DFT results

Compound	Symmetry	Case	Theory	Remark	Volume per atom [Å3/atom]	measured
In3GaSbBi3	Pmm2	-	vdW-DF-C09	-	29	-
ZrSi<sub>5</sub>N<sub>8</sub>	R-3m, No. 166	-	PET-OMat-S (machine-learned potential)	-	9	-
ordered Sn<sub>0.5</sub>Ge<sub>0.5</sub>C<sub>7</sub>	P-4m2, No. 115	at a pressure of 16 GPa	GGA-PBE	-	7	-
Sb<sub>2</sub>Te<sub>3</sub>	R-3m, No. 166	-	SevenNet-0+D3(BJ) (machine-learned potential)	-	31	volume = 31.24 Å³/atom (diffraction)
TiSiO<sub>4</sub>	P6<sub>3</sub>mc, No. 186	(0001) in-plane biaxial strain of +1%	GGA-PBEsol	-	21	-
Rb2AgTaS4	Fddd	-	r2SCAN meta-GGA	-	30	volume = 29.64 Å³/atom (diffraction)
TaGe	P63/mmc	at 4.5 GPa	PET-OMat-S (machine-learned potential)	-	17	-
Ba<sub>2</sub>TiPbO<sub>6</sub>	Amm2, No. 38	-	LDA+U	-	14	-
SiPbN<sub>2</sub>F<sub>2</sub>	Cmmm, No. 65	-	PBE+D3(BJ)	doubtful	12	-
ZnSnS3	R-3	-	PBE+D3(BJ)	-	21	-
Cu3Ag3Sn2	P4mm	at 10 GPa	PET-OMAD-S (machine-learned potential)	-	15	-
C15 ScAl2	Fd-3m	-	r2SCAN meta-GGA	-	18	-
ordered Cd<sub>0.5</sub>Zn<sub>0.5</sub>TiO<sub>3</sub>	R3, No. 146	(0001) in-plane biaxial strain of +1%	MACE-MPA-0 (machine-learned potential)	-	12	-
ordered W<sub>0.5</sub>Mo<sub>0.5</sub>Se<sub>2</sub>	P-6m2, No. 187	(0001) in-plane biaxial strain of +4.5%	PET-OMat-S+D3(BJ) (machine-learned potential)	-	21	-
ordered SnZr<sub>0.5</sub>Ti<sub>0.5</sub>O<sub>3</sub>	Amm2, No. 38	-	RPBE	-	15	-
MgSnSeTe	P4/mmm, No. 123	-	vdW-DF-cx	-	27	-
ordered Mg<sub>0.25</sub>Zn<sub>0.75</sub>S<sub>0.5</sub>Se<sub>0.5</sub>	P3m1, No. 156	-	GGA-PBEsol	-	22	-
NaMnSb	P4/nmm	-1% uniaxial strain along [110]	CHGNet 0.3.0 (machine-learned potential)	-	24	-
β-NaFeO2-type ZnGeN<sub>2</sub>	-	(001) in-plane biaxial strain of -1.2%	CHGNet 0.3.0+D3(BJ) (machine-learned potential)	-	11	unstrained ZnGeN2 (Pna21): volume = 11.40 Å³/atom (diffraction)
AgNbO<sub>3</sub>	R3c, No. 161	-	MACE-MPA-0 (machine-learned potential)	-	13	AgNbO3 (Pbcm): volume = 12.15 Å³/atom (292 K, diffraction)
Ga<sub>4</sub>Al<sub>3</sub>PAs<sub>6</sub>	R3m, No. 160	at a pressure of 1.5 GPa	GFN1-xTB (tight binding)	-	22	-
AlTiO3	R3c, #161	-	DFT-LDA	-	9	-
ordered Ga<sub>0.5</sub>Al<sub>0.5</sub>As<sub>0.5</sub>Sb<sub>0.5</sub>	P3m1, No. 156	(0001) in-plane biaxial strain of -1.6%	DFT-LDA	-	24	-
Hf<sub>3</sub>Zr<sub>3</sub>SiC<sub>2</sub>N<sub>3</sub>	Cm, No. 8	(001) in-plane biaxial strain of +0.8%	PET-OMat-S (machine-learned potential)	-	14	-
Si<sub>5</sub>C<sub>3</sub>	P-43m, No. 215	-	PET-OMat-S (machine-learned potential)	-	13	-
AgIn	P4/mmm, No. 123	-	revPBE+D3(BJ)	-	20	-
4H-Ag	-	(0001) in-plane biaxial strain of -1.2%	PET-OMat-S (machine-learned potential)	-	18	unstrained Ag (P63/mmc): volume = 18.04 Å³/atom (diffraction)
Li2O	Fm-3m	+1% biaxial strain in the (111) plane	r2SCAN meta-GGA	-	8	unstrained Li2O (Fm-3m): volume = 8.19 Å³/atom (diffraction)
orthorhombic ZnSiN<sub>2</sub>	-	[100] axis strained uniaxially by +1%	MACE-MPA-0 (machine-learned potential)	-	11	-
cubic InN	-	-	MACE-MPA-0 (machine-learned potential)	-	16	InN (P63mc): volume = 15.39 Å³/atom (diffraction)
MgZn<sub>2</sub>O<sub>3</sub>	P3m1, No. 156	ordered P3m1 structure with 17% unlike-atom pairs	GGA-PBE	-	12	-
CuI	Fm-3m, No. 225	-	r2SCAN+D3(BJ)	-	23	CuI (F-43m): volume = 29.08 Å³/atom (diffraction)